First-principles data

compound  symmetry  system  functional  remark  average volume per atom [A^3/atom]  expt.
Cd$_6$S$_3$SeTe$_2$  P3m1, no. 156  uniaxial strain ∥ [11-20]: -0.75%  Stillinger-Weber (force field)  -  28  -
Mo3Ru5  Pmm2  -1.5% biaxial strain in the (001) plane  GGA-PBE  -  14  -
Ge  I4/mmm  -  GFN1-xTB (tight binding)  -  19  Ge (Fd-3m): volume = 22.64 Å³/atom (298 K, diffraction)
tetragonal BaTiO$_3$  P4mm, no. 99  -  BLYP  doubtful: it relaxed to a cell whose proportions differ from the given one's by over 8%  14  volume = 12.85 Å³/atom (diffraction)